First-principles data

TaIrTe4 (Pmn21) by optB88-vdW -> crystallographic density Dx 8.99 g/cc, energy above the convex hull of competing phases -34 meV/atom, N(EF) 0.19 per eV per atom
Ni₁₆TiSi₁₅O₄₈ (P1) by r2SCAN+U -> crystallographic density Dx 4.17 g/cc, energy above the convex hull of competing phases 30 meV/atom
ZnTe (F4̄3m) by G0W0@r2SCAN (with r2SCAN's spin-orbit coupling added) -> calculated energy difference between the lowest direct and fundamental quasiparticle gaps (G₀W₀ including spin–orbit coupling) 0.00 eV
CaNb₂O₆ (Pm3̄) by HSE06 hybrid DFT -> formation energy per atom -2.86 eV/atom [experiment: CaNb2O6 (Pbcn): formation enthalpy -2664 kJ/mol (powder, 298.15 K)]
HfNbC₂ (R3̄m), (101̄4) surface by r2SCAN meta-GGA (remark: on (10−14), O next to Hf, H to C) -> EFS(H₂O dissociation, adjacent fragments, r²SCAN) -1.06 eV
SrLa₂Te₄ (I4̄2d) by r2SCAN+rVV10 -> total magnetic moment per atom 0.00 μB/atom
α-Ga4GeO8 (C2/m) by HSE06 hybrid DFT -> calculated lowest direct bandgap 4.27 eV, crystallographic density Dx 5.64 g/cc, energy above the convex hull of competing phases -5 meV/atom
VMo₂O₆ (P4₂/mnm) by r2SCAN+U -> crystallographic density Dx 5.70 g/cc, energy above the convex hull of competing phases 11 meV/atom, N(EF) 0.20 per eV per atom